Calculated properties

GeHg2SnO5 (No. 156); r2SCAN+D3(BJ); N(E) within ~0.2 eV of EF: 0.158 states/eV per atom
B1 sodium iodide; MS2; calculated smallest direct gap: 4.494 eV; vs measured: band gap 5.9 eV (at an uncertain temperature)
CoPd3Ni2 (Amm2), +3% biaxial strain in the (001) plane; TPSS; net spin moment: 0.74 μ_B/atom
LiZrNbAg (Pmm2), on the lattice of LiZrNbCu; RPBE; N(E) within ~0.2 eV of EF: 0.846 states/eV per atom
Ga2AlN3 (No. 71); DFT-LDA; calculated bandgap energy: 1.36 eV; vs measured: Ga2AlN3 (alloy, P63mc): band gap 4.09 eV (film, photoluminescence peak)
CoAs (P63mc); r²SCAN; net spin moment: 0.47 μ_B/atom
SnPt2Te6 (No. 164), under uniaxial strain of -2.4% in the [0001] direction; optB88-vdW; N(E) within ~0.2 eV of EF: 0.479 states/eV per atom; elastic strain energy: 1.807 meV atom⁻¹; uniaxial stress (+ tensile, − compressive): -0.874 GPa
Sr2CdGaBi4 (No. 119); LAK (remark: doubtful: it includes the strain energy of another functional's geometry); enthalpy of formation: -0.38 eV atom⁻¹
AsSbSeTe2 (No. 8); HSE (remark: doubtful: the step to a band edge, which was taken from another method's bands, may not hold here); calculated bandgap energy: 0.00 eV
NaCrP2S7 (No. 5); GGA-PBE; cell volume per atom: 24.9 Å3/atom
t-zirconium dioxide; rigid-ion Morse (force field) (remark: doubtful: this method may have relaxed the cell to another structure than the given one); second-order elastic constant C44: 111.1 GPa; Hill-averaged Poisson ratio: 0.273; vL (polycrystal): 9.152 km s⁻¹; polycrystalline shear wave velocity: 5.111 km s⁻¹; Debye temperature from elastic wave velocities: 761.6 K; vs measured: Poisson's ratio 0.31 (298 K, partially stabilised with 3 mol% Y2O3); ZrO2 (phase not stated): longitudinal speed of sound 7020 m/s, or 7.02 km/s (ceramic, sample density 5.70 g/cm3), transverse speed of sound 3660 m/s (ceramic, sample density 5.70 g/cm3)
ZrC (zirconium monocarbide) (No. 216), in the SnC lattice; GGA-PBEsol; polycrystalline shear modulus in the Voigt-Reuss-Hill approximation: 34.10 GPa; E_VRH: 95.40 GPa; second-order elastic constant C11: 182.6 GPa; second-order elastic constant C12: 144.6 GPa; second-order elastic constant C44: 50.45 GPa; vs measured: unstrained ZrC (Fm-3m): shear modulus 173 GPa (298 K), Young's modulus 402 GPa